Relaxed structures from a DFT study of interstitial Zn in BaTiO3 (R3m)

They can include metastable forms and reference structures, such as a clean host or a free molecule. Learned potentials proposed many of the starting structures, and made any amorphous part.

A periodic cell (Ba12O36Ti12Zn, charge +2), relaxed in r2SCAN with forces of up to 0.44 eV/Å left:
61
Lattice="-5.6797 6.5584 -4.6628 2.8399 8.198 4.6628 5.6797 6.5584 -4.6628" pbc="T T T"
O 1.484 12.261 -7.033
O -2.773 9.857 -6.913
O -1.398 12.279 -6.917
O -0.013 14.75 -6.947
Ti -2.999 8.213 -5.766
Ti 2.778 8.239 -5.784
Zn -1.407 10.693 -5.758
Ti -0.084 13.257 -5.756
Ba -0.048 6.61 -4.663
O 1.476 8.983 -4.68
O -1.388 9.061 -4.653
O 0.001 11.472 -4.652
Ba 2.748 11.474 -4.653
O 1.413 13.935 -4.658
O 2.87 16.416 -4.722
O 2.858 6.53 -4.588
O -2.816 6.585 -4.645
Ba 5.625 6.552 -4.594
O -4.236 9.025 -4.643
O 4.27 9.013 -4.586
O -1.395 13.942 -4.65
O 1.48 18.838 -4.634
Ti -2.917 5.006 -3.507
Ti 2.692 5 -3.485
Ti -0.075 9.864 -3.363
Ti 5.487 9.862 -3.444
Ti 2.727 14.669 -3.432
Ba 3.148 17.829 -2.588
O -1.407 10.663 -2.365
O 2.841 13.125 -2.351
O 1.493 15.556 -2.376
O -2.771 3.242 -2.292
Ba -0.033 3.312 -2.282
O 1.432 5.738 -2.293
O -1.397 5.775 -2.314
Ba -2.908 8.241 -2.312
O -0.017 8.22 -2.318
Ba 2.778 8.192 -2.265
O 4.252 10.634 -2.305
O 1.407 10.661 -2.297
Ba -0.059 13.129 -2.299
Ba 5.586 13.145 -2.259
O 4.334 15.543 -2.301
O -1.389 15.629 -2.278
O 7.066 10.695 -2.248
Ti -0.189 6.599 -1.163
Ti -2.975 11.466 -1.104
Ti 2.726 11.455 -1.075
O -1.424 7.376 -0.028
Ba -0.016 9.829 0.026
O 2.835 9.893 0.027
O -1.341 12.323 0.005
O 1.475 12.309 -0.01
O -0.101 4.932 0.052
O 1.408 7.478 0.086
Ba 5.635 9.878 0.079
O 4.281 12.323 0.058
Ba 2.426 5.132 0.277
Ti 2.712 8.245 1.269
O 2.834 6.631 2.369
O 1.475 9.031 2.388

A periodic cell (Ba26O78Ti26Zn, charge +2), relaxed in r2SCAN:
131
Lattice="-2.8399 11.4772 -4.6628 -8.5196 -1.6396 -9.3255 -5.6797 6.5584 9.3255" pbc="T T T"
O -9.904 8.953 -11.59
O -9.87 4.055 -11.514
Ti -11.441 9.956 -10.335
O -8.527 3.223 -9.153
O -9.895 5.69 -9.243
O -11.382 8.147 -9.194
Ba -8.593 8.205 -9.244
O -12.803 10.622 -9.215
O -9.989 10.626 -9.193
O -7.172 10.655 -9.162
O -14.223 13.124 -9.179
Ti -8.563 1.635 -8.16
Ti -8.568 11.52 -8.108
Ti -11.432 6.579 -7.925
O -11.381 4.913 -6.865
Ba -8.563 4.925 -6.9
O -12.765 7.34 -6.886
O -7.098 7.341 -6.881
O -9.958 7.353 -6.867
Ba -11.433 9.857 -6.88
Ba -5.752 9.853 -6.903
O -12.791 12.303 -6.869
O -9.969 12.27 -6.861
O -8.566 -0.061 -6.831
O -10.001 2.475 -6.824
O -7.117 2.454 -6.816
O -5.702 4.863 -6.825
O -8.553 9.769 -6.826
Ti -11.409 3.246 -5.825
Ti -5.817 3.328 -5.765
Ti -11.454 13.164 -5.798
Ti -8.63 8.271 -5.727
Ba -8.57 1.661 -4.553
O -9.919 8.963 -4.55
O -4.215 8.967 -4.578
Ba -14.208 11.481 -4.587
Ba -8.593 11.491 -4.576
O -15.549 13.937 -4.592
O -12.742 13.917 -4.564
O -5.725 1.585 -4.492
O -9.937 4.129 -4.5
O -7.116 4.088 -4.525
O -4.263 4.056 -4.511
O -8.53 6.511 -4.504
Ba -11.412 6.571 -4.538
Ba -5.725 6.587 -4.545
O -12.772 8.996 -4.502
O -7.094 9.003 -4.501
O -11.375 11.419 -4.513
O -5.702 11.431 -4.477
Ba -2.89 11.462 -4.546
O -9.926 13.959 -4.507
Ti -8.617 4.952 -3.473
Ti -14.267 14.844 -3.453
Ti -2.987 4.905 -3.424
Ti -11.487 9.894 -3.414
Ti -5.831 9.909 -3.403
Ba -2.535 8.008 -2.565
Ba -11.427 13.136 -2.253
O -4.287 0.813 -2.158
O -8.529 3.248 -2.189
O -2.871 3.224 -2.168
Ba -11.407 3.309 -2.23
Ba -5.739 3.268 -2.236
O -9.958 5.739 -2.185
O -4.22 5.697 -2.244
O -7.078 5.758 -2.169
O -11.362 8.148 -2.157
Ba -14.239 8.191 -2.217
Ba -8.571 8.219 -2.203
O -5.634 8.174 -2.156
O -12.732 10.599 -2.209
O -7.096 10.627 -2.189
O -4.25 10.574 -2.162
O -9.926 10.662 -2.195
O -14.15 13.04 -2.196
O -8.555 13.104 -2.187
Ba -5.737 13.109 -2.223
O -12.778 15.584 -2.192
O -12.779 5.749 -2.148
Ti -2.863 1.638 -1.157
Ti -11.418 6.568 -1.151
Ti -14.284 11.512 -1.062
Ti -8.706 11.562 -1.099
Ti -5.841 6.538 -1.028
Zn -4.262 8.991 -0.992
O -11.353 4.899 0.143
Ba -8.571 4.913 0.095
O -5.693 4.918 0.142
Ba -2.876 4.936 0.073
O -7.099 7.365 0.118
O -4.24 7.382 0.128
Ba -11.416 9.844 0.105
O -9.954 12.283 0.099
O -11.402 14.73 0.149
Ba -8.595 14.777 0.071
O -4.317 2.477 0.178
O -1.439 2.463 0.174
O -12.831 7.37 0.175
O -9.957 7.366 0.179
O -8.617 9.801 0.187
O -12.758 12.279 0.152
O -7.131 12.368 0.168
Ba -6.099 10.054 0.41
Ti -5.72 3.257 1.167
Ti -11.505 13.195 1.233
Ti -8.719 8.211 1.286
Ti -5.816 13.246 1.264
Ba -11.43 6.549 2.449
Ba -5.743 6.573 2.425
O -9.935 13.941 2.447
O -7.096 13.942 2.428
O -7.16 4.128 2.496
O -4.264 4.128 2.499
O -8.561 6.536 2.486
O -9.976 8.974 2.474
O -7.122 9.014 2.546
Ba -8.636 11.519 2.469
O -5.721 11.451 2.546
O -8.551 16.379 2.455
Ti -8.579 4.92 3.503
Ti -8.652 14.833 3.508
Ti -5.83 9.886 3.671
O -7.116 5.767 4.829
O -4.312 5.764 4.817
Ba -8.586 8.172 4.768
O -5.696 8.171 4.833
O -7.095 10.596 4.819
O -8.506 13.001 4.756
Ti -5.722 6.547 5.821
O -7.163 7.383 7.178

A periodic cell (Ba12O36Ti12Zn, charge +2), relaxed in r2SCAN with forces of up to 0.15 eV/Å left:
61
Lattice="-5.6797 6.5584 -4.6628 2.8399 8.198 4.6628 5.6797 6.5584 -4.6628" pbc="T T T"
Ba -0.054 9.84 -6.955
O -2.884 9.782 -6.946
O 2.82 9.83 -6.868
O -1.442 12.293 -6.905
O 1.359 12.315 -6.875
O 1.427 17.232 -6.904
Ti -0.065 13.09 -5.925
O 2.819 6.52 -4.593
Ba -0.001 6.565 -4.613
O 1.356 9.04 -4.572
O 4.22 9.003 -4.553
O -1.441 9.073 -4.558
Ba 2.767 11.477 -4.612
O -1.459 13.906 -4.556
O 4.246 13.985 -4.6
Ba -0.035 16.34 -4.61
O 2.839 16.429 -4.601
O 1.4 18.855 -4.61
O -2.846 6.572 -4.527
O -0.055 11.517 -4.531
O 1.466 13.985 -4.521
Ti -0.063 9.745 -3.524
Ti 5.555 9.767 -3.536
Ti 2.843 14.729 -3.535
Zn -1.482 12.306 -3.421
O 1.321 5.756 -2.315
Ba -2.911 8.215 -2.323
O -0.052 8.228 -2.259
Ba 2.775 8.159 -2.298
O -1.436 10.727 -2.259
O -2.844 13.116 -2.272
Ba 5.661 13.096 -2.335
O -1.463 5.79 -2.206
O 5.626 8.18 -2.239
O 4.238 10.639 -2.241
O 1.468 10.709 -2.202
O 2.916 13.133 -2.24
O -1.383 15.56 -2.228
O 1.431 15.631 -2.22
O 4.285 15.617 -2.248
Ba 0.368 13.283 -2
Ti -0.137 6.557 -1.203
Ti 2.871 11.402 -1.197
Ti -0.056 16.373 -1.228
Ti 5.618 16.405 -1.228
Ti -2.982 11.403 -1.112
Ba 2.436 4.733 -0.265
Ba -0.036 9.879 0.001
Ba 8.497 14.732 -0.003
O 1.313 2.441 0.079
O -0.107 4.901 0.065
O 1.421 7.393 0.082
O 2.841 9.816 0.084
O -1.391 12.342 0.127
O 4.283 12.284 0.073
O 1.41 12.33 0.167
Ti 2.71 8.218 1.139
Ti 5.61 13.125 1.065
Ti -0.056 13.108 1.166
Ba 2.767 11.458 2.328
O 1.398 9.027 2.393

A periodic cell (Ba26O78Ti26Zn, charge +2), relaxed in r2SCAN:
131
Lattice="-2.8399 11.4772 -4.6628 -8.5196 -1.6396 -9.3255 -5.6797 6.5584 9.3255" pbc="T T T"
O -9.919 4.124 -11.538
O -9.95 9.05 -11.549
Ti -11.461 9.769 -10.433
Ba -8.513 8.212 -9.307
O -8.525 3.241 -9.22
O -9.964 5.76 -9.215
O -11.354 8.2 -9.241
O -12.77 10.648 -9.237
O -9.891 10.684 -9.186
O -14.185 13.072 -9.22
O -7.096 10.683 -9.147
Ti -8.618 1.679 -8.189
Ti -11.356 6.522 -8.211
Ti -8.537 11.47 -8.154
Ba -8.522 4.924 -6.973
Ba -11.361 9.83 -6.952
Ba -5.729 9.794 -7.005
O -8.504 -0.024 -6.884
O -9.932 2.448 -6.903
O -7.039 2.484 -6.861
O -11.345 4.884 -6.9
O -5.691 4.918 -6.888
O -12.788 7.389 -6.888
O -9.932 7.388 -6.889
O -7.14 7.39 -6.885
O -8.535 9.812 -6.857
O -12.759 12.301 -6.883
O -9.972 12.304 -6.862
Ti -11.378 3.275 -5.884
Ti -5.692 3.332 -5.87
Ti -8.54 8.174 -5.895
Ti -11.37 13.111 -5.902
Ba -3.204 11.253 -4.931
Ba -8.501 1.626 -4.645
O -9.919 4.095 -4.557
Ba -5.702 6.55 -4.64
Ba -11.364 6.551 -4.646
O -4.349 8.975 -4.565
Ba -14.202 11.441 -4.649
O -5.751 11.413 -4.552
Ba -8.551 11.463 -4.623
O -15.607 13.946 -4.558
O -12.821 13.961 -4.551
O -5.662 1.635 -4.496
O -7.126 4.118 -4.55
O -4.245 4.142 -4.538
O -8.547 6.518 -4.548
O -12.772 9.015 -4.539
O -9.992 9.014 -4.538
O -7.132 8.995 -4.538
O -11.383 11.441 -4.538
O -9.922 13.946 -4.547
Ti -8.539 4.902 -3.565
Ti -2.85 4.916 -3.563
Ti -11.375 9.826 -3.563
Ti -5.781 9.773 -3.54
Ti -14.215 14.65 -3.533
Ba -11.376 3.262 -2.304
Ba -5.705 3.29 -2.311
Ba -14.218 8.172 -2.302
Ba -8.56 8.169 -2.298
Ba -2.87 8.19 -2.321
Ba -11.357 13.093 -2.31
Ba -5.698 13.087 -2.32
O -4.28 0.842 -2.186
O -8.532 3.247 -2.216
O -2.866 3.263 -2.218
O -12.79 5.716 -2.211
O -9.992 5.728 -2.2
O -7.093 5.75 -2.215
O -4.294 5.765 -2.22
O -11.393 8.148 -2.192
O -5.706 8.175 -2.224
O -9.929 10.649 -2.211
O -7.132 10.635 -2.224
O -12.823 10.67 -2.208
O -4.233 10.666 -2.211
O -14.21 13.118 -2.24
O -8.518 13.065 -2.226
O -12.714 15.609 -2.195
Ti -2.923 1.66 -1.23
Ti -11.388 6.534 -1.244
Ti -5.705 6.541 -1.236
Ti -8.542 11.45 -1.233
Ti -14.205 11.457 -1.228
Ba -8.544 4.919 0.04
Ba -2.871 4.925 0.008
Ba -11.363 9.798 0.043
Ba -5.698 9.816 0.027
Ba -8.508 14.723 0.011
O -4.28 2.467 0.104
O -1.401 2.459 0.111
O -5.685 4.887 0.11
O -7.102 7.389 0.103
O -4.224 7.404 0.113
O -8.504 9.813 0.104
O -12.763 12.305 0.102
O -9.965 12.285 0.103
O -7.052 12.299 0.109
O -11.339 14.721 0.103
O -11.409 4.926 0.168
O -12.8 7.336 0.16
O -9.89 7.395 0.16
Ti -5.701 3.267 1.094
Ti -8.472 8.204 1.09
Ti -11.361 13.079 1.089
Ti -5.7 13.116 1.11
Zn -12.828 5.724 1.282
Ba -5.672 6.553 2.335
Ba -8.512 11.444 2.345
O -7.083 4.079 2.44
O -4.209 4.104 2.441
O -7.053 9.034 2.438
O -5.662 11.444 2.435
O -9.919 13.9 2.428
O -7.11 13.908 2.424
O -8.537 16.29 2.388
O -8.429 6.533 2.473
O -9.921 9.094 2.482
Ba -10.97 6.761 2.665
Ti -5.663 9.833 3.422
Ti -8.538 14.659 3.408
Ti -8.453 4.859 3.451
O -4.258 5.73 4.747
Ba -8.474 8.22 4.722
O -7.051 5.718 4.761
O -5.67 8.148 4.761
O -7.131 10.668 4.785
O -8.515 13.097 4.758
Ti -5.674 6.538 5.716
O -7.19 7.385 7.052

A periodic cell (Ba12O36Ti12Zn, charge +2), relaxed in HSE06 with forces of up to 0.11 eV/Å left:
61
Lattice="-5.6797 6.5584 -4.6628 2.8399 8.198 4.6628 5.6797 6.5584 -4.6628" pbc="T T T"
Ba -0.047 9.835 -6.972
O -2.886 9.776 -6.924
O -1.441 12.293 -6.893
O -0.067 14.717 -6.882
O 1.433 17.23 -6.864
O 2.826 9.813 -6.85
O 1.339 12.317 -6.845
Ti -0.086 13.086 -5.959
O 2.818 6.497 -4.578
Ba 0.016 6.562 -4.633
O 1.332 9.05 -4.553
Ba 2.761 11.477 -4.632
O 4.246 13.996 -4.582
Ba -0.04 16.327 -4.623
O 2.84 16.422 -4.582
O 1.394 18.854 -4.594
O -2.85 6.554 -4.515
O 4.221 8.999 -4.539
O -1.434 9.077 -4.541
O -0.067 11.508 -4.499
O -1.471 13.904 -4.529
O 1.494 14 -4.494
Ti -0.07 9.743 -3.568
Ti 5.547 9.765 -3.589
Ti 2.869 14.743 -3.592
Zn -1.493 12.3 -3.394
Ba 5.66 13.097 -2.36
O 1.291 5.774 -2.285
Ba -2.925 8.21 -2.347
O -0.061 8.218 -2.25
Ba 2.771 8.161 -2.321
O -1.462 5.806 -2.182
O 4.236 10.639 -2.225
O -1.457 10.719 -2.225
O 1.491 10.721 -2.174
O -2.864 13.096 -2.246
O 2.922 13.112 -2.214
O -1.366 15.57 -2.206
O 1.416 15.638 -2.191
O 4.299 15.623 -2.231
Ba 0.397 13.292 -2.018
Ti -0.133 6.576 -1.265
Ti -0.048 16.377 -1.267
Ti 5.638 16.401 -1.282
Ti 2.896 11.408 -1.246
Ti -2.99 11.392 -1.148
Ba 2.428 4.741 -0.287
Ba -0.032 9.896 -0.025
O 1.302 2.46 0.103
O -0.103 4.87 0.091
O 1.43 7.412 0.096
O 2.847 9.8 0.102
O 4.296 12.285 0.096
O -1.378 12.353 0.161
O 1.386 12.352 0.186
Ti 5.634 13.112 1.014
Ti 2.707 8.224 1.093
Ti -0.057 13.12 1.133
Ba 2.764 11.461 2.3
O 1.396 9.033 2.405
Ba 2.831 8.169 4.634

A periodic cell (Ba12O36Ti12Zn, charge +1, net moment 1 μB), relaxed in HSE06 with forces of up to 0.21 eV/Å left:
61
Lattice="-5.6797 6.5584 -4.6628 2.8399 8.198 4.6628 5.6797 6.5584 -4.6628" pbc="T T T"
Ba -0.048 9.832 -6.968
O 2.815 9.854 -6.852
O -1.437 12.28 -6.912
O 1.352 12.316 -6.854
O -0.063 14.708 -6.898
O 1.434 17.215 -6.863
Ti -0.103 13.1 -5.948
O 2.813 6.509 -4.57
Ba 0.011 6.564 -4.635
Ba 2.759 11.487 -4.617
O -1.389 13.835 -4.578
O 4.256 14 -4.589
Ba -0.035 16.311 -4.617
O 2.847 16.431 -4.582
O -2.858 6.562 -4.53
O 1.328 9.038 -4.526
O 4.211 9.007 -4.533
O -1.441 9.067 -4.54
O -0.049 11.465 -4.512
O 1.499 14 -4.508
Ti -0.065 9.749 -3.566
Ti 5.533 9.784 -3.583
Ti 2.878 14.707 -3.567
Zn -1.464 12.279 -3.399
Ba 5.654 13.1 -2.359
O 2.772 3.217 -2.261
O 1.299 5.766 -2.299
Ba -2.919 8.197 -2.34
Ba 2.781 8.153 -2.293
O 4.258 10.648 -2.251
O 2.923 13.194 -2.252
O -1.45 5.812 -2.182
O -0.047 8.215 -2.248
O -1.444 10.7 -2.221
O 1.484 10.734 -2.194
O -2.841 13.048 -2.229
O -1.394 15.567 -2.227
O 1.384 15.648 -2.188
O 4.28 15.648 -2.234
Ba 0.413 13.291 -2.003
Ti -0.101 6.601 -1.254
Ti -0.061 16.376 -1.253
Ti 5.64 16.404 -1.271
Ti 2.887 11.334 -1.181
Ti -2.983 11.378 -1.143
Ba 2.425 4.742 -0.284
Ba -0.02 9.887 -0.014
O 2.856 9.91 0.015
Ba 8.506 14.723 -0.019
O 1.302 2.459 0.09
O -0.094 4.854 0.088
O 1.396 7.378 0.055
O 4.304 12.313 0.075
O 7.071 12.292 0.065
O -1.371 12.351 0.162
O 1.386 12.374 0.174
Ti 5.64 13.116 1.016
Ti 2.726 8.174 1.157
Ti -0.067 13.116 1.16
Ba 2.75 11.469 2.288
O 1.337 9.082 2.442

A periodic cell (Ba12O36Ti12Zn, charge +2), relaxed in DD-RSH-CAM:
61
Lattice="-5.6797 6.5584 -4.6628 2.8399 8.198 4.6628 5.6797 6.5584 -4.6628" pbc="T T T"
Ba -0.031 9.833 -6.968
O -2.886 9.777 -6.915
O -1.457 12.28 -6.902
O -0.081 14.694 -6.879
O 2.827 9.804 -6.845
O 1.32 12.318 -6.839
O 1.441 17.227 -6.845
Ti -0.113 13.077 -5.966
O 2.817 6.476 -4.578
Ba 0.033 6.56 -4.641
Ba 2.747 11.486 -4.633
O 4.253 14.004 -4.578
Ba -0.032 16.311 -4.623
O 2.854 16.425 -4.58
O 1.398 18.848 -4.595
O -2.853 6.551 -4.521
O 4.208 8.988 -4.549
O -1.447 9.075 -4.54
O 1.31 9.055 -4.544
O -0.087 11.502 -4.492
O -1.48 13.892 -4.528
O 1.521 14.013 -4.467
Ti -0.087 9.745 -3.577
Ti 5.532 9.77 -3.604
Ti 2.897 14.771 -3.602
Zn -1.494 12.302 -3.381
Ba -2.947 8.206 -2.352
Ba 5.666 13.099 -2.37
O 1.257 5.79 -2.263
O -0.078 8.22 -2.257
Ba 2.764 8.16 -2.333
O -1.478 5.818 -2.176
O 4.243 10.621 -2.226
O -1.466 10.722 -2.219
O 1.51 10.729 -2.16
O -2.868 13.085 -2.243
O 2.937 13.092 -2.196
O -1.357 15.573 -2.206
O 1.408 15.646 -2.176
O 4.305 15.622 -2.232
Ba 0.424 13.293 -2.022
Ti -0.142 6.603 -1.283
Ti 2.925 11.41 -1.254
Ti -0.04 16.379 -1.266
Ti 5.66 16.403 -1.294
Ti -2.983 11.392 -1.158
Ba 2.413 4.745 -0.289
Ba -0.014 9.917 -0.035
O 1.289 2.471 0.109
O -0.108 4.842 0.105
O 1.429 7.422 0.095
O 2.854 9.787 0.108
O 4.303 12.275 0.097
O -1.373 12.359 0.167
O 1.372 12.373 0.196
Ti 5.664 13.091 0.998
Ti 2.71 8.225 1.084
Ti -0.054 13.135 1.128
Ba 2.768 11.471 2.287
O 1.4 9.036 2.398
Ba 2.84 8.169 4.624

A periodic cell (Ba12O36Ti12Zn, charge +1, net moment 1 μB), relaxed in DD-RSH-CAM with forces of up to 0.17 eV/Å left:
61
Lattice="-5.6797 6.5584 -4.6628 2.8399 8.198 4.6628 5.6797 6.5584 -4.6628" pbc="T T T"
Ba -0.045 9.826 -6.976
O -1.441 12.273 -6.92
O -0.074 14.692 -6.893
O 1.44 17.209 -6.852
O 2.812 9.845 -6.841
O 1.343 12.315 -6.846
Ti -0.121 13.097 -5.96
O 2.814 6.493 -4.57
Ba 0.015 6.558 -4.633
Ba 2.76 11.488 -4.627
O -1.386 13.82 -4.588
O 4.262 14.005 -4.586
Ba -0.029 16.307 -4.623
O 2.852 16.437 -4.581
O -2.875 6.567 -4.525
O 1.319 9.039 -4.535
O 4.205 9.001 -4.534
O -1.447 9.062 -4.544
O -0.06 11.452 -4.511
O 1.518 14.013 -4.493
Ti -0.075 9.745 -3.58
Ti 5.529 9.781 -3.595
Ti 2.903 14.708 -3.565
Ti -2.907 4.935 -3.497
Zn -1.461 12.274 -3.397
Ba 5.665 13.093 -2.364
O 2.771 3.214 -2.258
O 1.287 5.773 -2.287
Ba -2.931 8.2 -2.338
O -0.054 8.22 -2.251
Ba 2.771 8.159 -2.311
O 4.255 10.646 -2.253
O 2.935 13.198 -2.26
O -1.45 5.827 -2.169
O -1.446 10.699 -2.223
O 1.498 10.75 -2.195
O -2.837 13.036 -2.237
O -1.396 15.564 -2.228
O 4.283 15.649 -2.23
O 1.37 15.655 -2.179
Ba 0.422 13.283 -2.002
Ti -0.091 6.628 -1.258
Ti -0.064 16.375 -1.258
Ti 5.648 16.412 -1.279
Ti 2.909 11.327 -1.19
Ti -2.98 11.37 -1.145
Ba 2.421 4.747 -0.284
O 1.393 7.376 0.049
Ba -0.006 9.902 -0.012
O 2.86 9.922 0.014
Ba 8.503 14.723 -0.022
O 1.292 2.457 0.097
O -0.098 4.834 0.105
O 4.307 12.309 0.073
O 7.067 12.292 0.066
O -1.372 12.361 0.175
O 1.374 12.387 0.198
Ti 5.645 13.11 1.007
Ti 2.739 8.175 1.159
Ba 2.751 11.478 2.289
O 1.334 9.078 2.449
